crystal & symmetry & case & method & volume [Å³/atom] & experiment \\
\hline
SMoO6 & P4/mmm, No. 123 & - & MACE-MPA-0 (machine-learned potential) & 12 & SMoO6 (C2/c): volume 14.08 Å³/atom (153 K, diffraction) \\
Ba2SnTiO6 & Fm-3m, No. 225 & -2% biaxial strain in the (001) plane & rigid-ion Morse (force field) & 13 & - \\
GeSi3 & Fmm2, No. 42 & - & vdW-DF-cx & 22 & - \\
GaAl3N4 & Pm, No. 6 & - & GGA-PBEsol & 11 & - \\
L12 ScGa3 & Pm-3m & - & GGA-PBEsol & 17 & volume 17.17 Å³/atom (diffraction) \\
HfGe2SiO8 & Pm, No. 6 & - & r²SCAN & 10 & - \\
Y2GeSiO7 & C2/m, No. 12 & C2/m order with 0% unlike pairs & GGA-PBEsol & 13 & - \\
LaCo2Si & R-3m, No. 166 & - & GGA-PBEsol & 17 & - \\